Calculated properties

PET-OMat-S (machine-learned potential) run on InGaB4As6 [Cm] finished: V/N = 17.4 A^3/atom
DFT-r2SCAN run on CrB-type NbB [Cmcm], +1% biaxial strain in the (010) plane finished: V/N = 11.6 A^3/atom [observed: unstrained NbB (Cmcm): volume 11.39 Å³/atom (diffraction)]
DFT (LDA) run on CHN [I4mm] finished: E_f = 0.25 eV/atom
DFT-HSE06 run on Fe5Pt4Ni [P4/mmm], +0.75% strain applied along the [001] axis finished: density of states within about 0.2 eV of the Fermi energy = 0.358 states/eV per atom, electron spin polarization in an energy window around EF = -41.86 %, largest local spin magnetic moment μ_spin = 3.530 Bohr magnetons, axial stress under uniaxial loading (tensile positive) = 1.450 GPa
DFT-PBEsol run on La2Zn5Al3 [P-4m2], pressurized to 4.5 GPa finished: V/N = 18.4 A^3/atom
DFT-HSE06 run on RbAgHgTe2 [I-4m2] finished: V/N = 33.2 A^3/atom
MVS run on Ti5Si [P-62m], pressurized to 5 GPa finished: density of states within about 0.2 eV of the Fermi energy = 0.929 states/eV per atom
MACE-MPA-0 (machine-learned potential) run on Ti3Mo2 [R-3m] finished: V/N = 16.2 A^3/atom
RPA@r2SCAN run on tungsten digermanide [I4/mmm] finished: E_f = 0.06 eV/atom
DFT-PBEsol run on Cd5SSeTe3 [R3m], R3m order with 21% unlike pairs finished: V/N = 31.0 A^3/atom
DFT-r2SCAN run on Be2Ge2P3As [C2] finished: bulk elastic modulus = 88 GPa
rev-vdW-DF2 run on Ni5GeS2 [I4/mmm] finished: V/N = 13.5 A^3/atom